orthorhombic Hf2SiGeO8 [Imm2, no. 44] by DFT-r2SCAN -> volume 10.5 Å³/atom
defect chalcopyrite CdIn2Te4 [I-4, no. 82], ε_[001] = +0.8%, uniaxial by DFT-PBE -> volume 37.4 Å³/atom [measured: unstrained CdIn2Te4 (I-4): volume 34.10 Å³/atom (diffraction)]
Zr4GeAlC2 [P-6m2] by DFT-PBE -> volume 17.0 Å³/atom
chalcopyrite CdSnSb2 by PET-MAD-S 1.6 (machine-learned potential) -> volume 34.9 Å³/atom
KBiHf2O6 [Fm-3m] by DFT (LDA) -> volume 13.3 Å³/atom
B11 TiAg [P4/nmm], +0.8% biaxial strain in the (110) plane by DFT-PBEsol -> volume 16.7 Å³/atom [measured: unstrained TiAg (P4/mmm): volume 17.17 Å³/atom (diffraction)]
trigonal CdZnSSe [P3m1, no. 156], ε_[0001] = -3.6%, uniaxial by Stillinger-Weber (force field) -> volume 23.4 Å³/atom
zinc-blende AlP, (110) biaxial strain, ε = +1% by GFN1-xTB (tight binding) -> volume 21.8 Å³/atom
InS [C2/m], -0.5% biaxial strain in the (001) plane by PBE+D3(BJ) -> volume 23.0 Å³/atom [measured: unstrained InS (Pnnm): volume 23.29 Å³/atom (diffraction)]
Hf3ZrN2 [Amm2], +0.75% biaxial strain in the (100) plane by DFT-PBE -> volume 15.8 Å³/atom
monoclinic PtMoTe4 [P2/m, no. 10] by optB88-vdW -> volume 27.5 Å³/atom
Ag3Cu3SnSb [Pmm2], +1% biaxial strain in the (001) plane by DFT-PBEsol -> volume 16.5 Å³/atom